| formula | symmetry | system | theory | V/N [Å^3/atom] | experiment |
|---|---|---|---|---|---|
| SnNi2La2SiN2 | P4mm, tetragonal | - | PET-OMat-S (machine-learned potential) | 16.8 | - |
| Cd2Pb3Sn3S8 | Pmm2 | +1.5% uniaxial strain along [100] | DFT-PBEsol | 23.5 | - |
| VMnInF6 | P312, trigonal | - | DFT (r2SCAN) | 16.5 | - |
| WTl2Br6 | Fm-3m, cubic | - | DFT (LDA) | 27.1 | - |
| Mg7S5Se2 | R-3m | -0.8% biaxial strain in the (0001) plane | DFT-PBEsol | 17.9 | - |
| γ-Ni3Mo | - | (010) biaxial strain, ε = -1.2% | DFT-PBEsol | 11.3 | unstrained Ni3Mo (Pmmn): volume = 11.90 Å³/atom (diffraction) |
| C4H6I2N2Zn | Cmcm, orthorhombic | at 4 GPa | rVV10 | 13.6 | C4H6I2N2Zn (Cmcm) at ambient pressure: volume = 17.37 Å³/atom (220 K, diffraction) |
| stannite HgCu2GeS4 | I-42m, tetragonal | - | PBEsol+SOC | 19.4 | volume = 19.84 Å³/atom (diffraction) |
| Ni4Co3 | I4/mmm, tetragonal | at 2 GPa | DFT-PBEsol | 10.3 | - |
| C5H6N2O4 | P-1, triclinic | at 6 GPa | HSE06+D3 | 7.7 | C5H6N2O4 (P-1) at ambient pressure: volume = 9.88 Å³/atom (293 K, diffraction) |
| Ga5InFe2Sc8 | I4/mmm, tetragonal | - | DFT-PBEsol | 17.6 | - |
| Cs3Cl2Br | P-6m2 | +1.6% uniaxial strain along [0001] | PET-OMat-S (machine-learned potential) | 46.5 | - |
| CuRu2Ti3 | P4/mmm, tetragonal | [001] axis strained uniaxially by +1.6% | DFT-PBEsol | 14.2 | - |
| BiCoNb3 | P21/m, monoclinic | - | DFT-PBEsol | 18.1 | - |
| Ge7C | Pmm2, orthorhombic | (010) biaxial strain, ε = +2% | DFT (r2SCAN) | 20.4 | - |
| thortveitite-type Sc2Ge2O7 | C2/m | at 12 GPa | DFT-PBEsol | 11.5 | - |